Simulation summary

Task: estimate the r²SCAN result for RbLiCdTe$_2$ in I$\bar{4}$m2.
Answer: calculated smallest direct gap 1.945 eV

Task: estimate the r²SCAN result for In$_3$AlAs$_2$SbP in Cm.
Answer: cell volume per atom 27.8 Å³ per atom

Task: estimate the r²SCAN result for Cd3Hg2Se5 in R3m.
Answer: softest optical mode frequency at q = 0 (negative if unstable) 17.23 cm-1

Task: estimate the r²SCAN result for CdTiSO$_6$ in P312 (remark: doubtful).
Answer: hole effective mass (harmonic mean over directions) 2.584 m_0

Q: What does PET-OMAD-S (machine-learned potential) give for B19 VPt (+3% axial strain in the [001] direction)?
A: The cell volume per atom is 14.0 Å³ per atom.
Experiment gives unstrained VPt (P4/mmm) a volume of 14.08 Å³/atom (diffraction).

Q: What does HSE06 give for CdMgSTe in Pmm2?
A: The calculated band-gap energy is 1.91 eV.

Task: estimate the PBEsol result for PbSbO$_2$F in P2$_1$/m (remark: doubtful).
Answer: lattice constant c 7.265 Å

Q: What does LDA give for Cd$_3$ZnSe$_4$ in I$\bar{4}$2m?
A: The cell volume per atom is 26.0 Å³ per atom.

Task: estimate the PET-MAD-S 1.6 (machine-learned potential) result for Mg$_3$CdO$_4$ in C2/m.
Answer: compression modulus 148 GPa

Task: estimate the LAK result for KLiMg$_2$Bi$_2$ in P4mm (remark: doubtful).
Answer: hole effective mass (harmonic mean over directions) 0.321 m_0

Q: What does HSE12s give for Al$_4$PAs$_2$Sb in R3m (at p = 6 GPa)?
A: The calculated smallest direct gap is 1.523 eV.

Task: estimate the PET-MAD-S 1.6 (machine-learned potential) result for Ba$_4$SeTe$_3$ in Pmmm (remark: without LO-TO splitting).
Answer: highest Γ-point phonon frequency 119 cm-1